First-principles data

## MgSrOS [#160], at 8 GPa
DFT-PBE results
electron effective mass: 0.34 m_e

## Zn$_2$Au [#139], on the lattice of AuCu2
WC results
DOS within ~0.2 eV of E$_F$: 0.197 states/eV per atom
average v$_F$: 12.44 10⁵ m/s

## InSb$_3$S$_6$ [#160]
DFT (r2SCAN) results
calculated direct band gap: 0.583 eV

## iron(II) oxide (FeO) [#119]
PBEsol+U results
magnetization M: 0.00 μ_B/atom

## monoclinic hafnium oxide [#14], -1% biaxial strain in the (100) plane
GW (G0W0 from PBE) results
calculated bandgap: 5.50 eV
experiment: unstrained HfO2 (monoclinic, P21/c): band gap = 5.8 eV

## Mo$_2$NbSe$_4$ [#12], +2% uniaxial strain along [001]
DFT-PBE results
average volume per atom: 19.5 Å³/atom

## strontium peroxide (SrO$_2$) [#65], at 4 GPa
DFT (r2SCAN) results
enthalpy relative to the I4/mmm phase: 138.3 meV/atom

## selenium disulfide (SeS$_2$) [#5], +2% biaxial strain in the (010) plane, other dimensions held
r²SCAN+rVV10 results
E(ε) − E(0): 4.848 meV/atom
direction-averaged in-plane stress σ$_{ip}$ (positive for tension): 1.477 GPa

## Pd$_3$Mg$_3$As$_4$ [#215], +1.6% uniaxial strain along [111]
DFT-PBEsol results
calculated bandgap: 0.00 eV

## HgMgCl$_4$, two-dimensional crystal
hybrid DFT (HSE06) results
calculated direct band gap: 4.190 eV

## Mg3ZnO4 [P4/mmm]
DFT-PBE results
enthalpy of formation: -2.33 eV/atom

## K2Ag2SeTe [P4mm], +2.4% uniaxial strain along [001]
DFT-PBEsol results
average volume per atom: 27.5 Å³/atom

## Nb$_2$CN [#123], +1.5% shear strain between [001] and [110]
DFT-PBE results
average v$_F$: 7.597 10⁵ m/s
E(ε) − E(0): 1.038 meV/atom
shear component of the stress tensor: 2.053 GPa

## HgZnSeTe [#156]
Stillinger-Weber (force field) results
average volume per atom: 28.2 Å³/atom

## SnZn$_4$SiO$_8$ [#82], on the lattice of Zn4GeSiO8
DFT (r2SCAN) results
mean nearest-neighbour distance: 1.822 Å
Sn-site bond length averaged over the 4 nearest neighbours: 1.929 Å

## Fe6ZnSn [P2/m]
DFT-PBE results
enthalpy of formation: 0.20 eV/atom

## Pb3Si [R3m]
DFT-PBE results
enthalpy of formation: 0.40 eV/atom

## MoWS$_2$Se$_2$ [#6]
GFN1-xTB (tight binding) results
hole eff. mass (directional harmonic avg.): 0.685 m_e

## beta-Ti3Au [Pm-3n], +2% biaxial strain in the (001) plane, other dimensions held
DFT-PBEsol results
calculated bandgap: 0.00 eV
experiment: unstrained Ti3Au (A15, Pm-3n): band gap = 0 eV (a metal, no gap)

## Ni$_2$AuCoSi$_4$ [#6], -1% biaxial strain in the (001) plane
GFN1-xTB (tight binding) results
remark: doubtful: it relaxed to a cell whose proportions differ from the given one's by over 8%
average volume per atom: 14.1 Å³/atom

## GeSiO4 [Cmmm], +2.4% biaxial strain in the (001) plane, other dimensions held
GW (G0W0 from LDA) results
calculated direct band gap: 4.830 eV

## Sn2Si3C5 [R3m]
MACE-MPA-0 (machine-learned potential) results
enthalpy of formation: 0.46 eV/atom

## Ni$_2$AsSb [#187], at 8 GPa
optB88-vdW results
DOS within ~0.2 eV of E$_F$: 0.528 states/eV per atom
average v$_F$: 5.812 10⁵ m/s

## TaSiC$_2$ [#156]
PET-OMat-S (machine-learned potential) results
enthalpy of formation: 0.02 eV/atom

## Li2WO3 [C2/c]
DFT-PBEsol results
calculated bandgap: 0.00 eV

## strontium chromate (SrCrO$_4$) [#141]
RPBE results
enthalpy of formation: -2.40 eV/atom
experiment: SrCrO4 (monoclinic, P21/c): formation enthalpy = -1435 kJ/mol

## vaterite calcium carbonate (Ama2 model), at 2.5 GPa
DFT (LDA) results
average volume per atom: 10.9 Å³/atom
experiment: CaCO3 (Ama2) at ambient pressure: volume = 12.51 Å³/atom (293 K, diffraction)

## InSc$_2$YN$_4$ [#10], +4.5% shear strain between [100] and [010]
DFT-PBEsol results
remark: without LO-TO splitting
highest optical phonon frequency at Γ: 615 cm^-1

## wurtzite magnesium sulfide [#186], +1.6% biaxial strain in the (0001) plane, other dimensions held
GLLB-SC results
calculated direct band gap: 6.044 eV

## MoGeSi [P4/mmm], -0.75% biaxial strain in the (001) plane
WC results
DOS within ~0.2 eV of E$_F$: 0.157 states/eV per atom

## HgAl2SiO6 [P-3m1]
MACE-MPA-0+D3(BJ) (machine-learned potential) results
remark: without LO-TO splitting
highest optical phonon frequency at Γ: 868 cm^-1

## SbVNbO$_6$ [#2]
PBE+U results
magnetization M: 0.11 μ_B/atom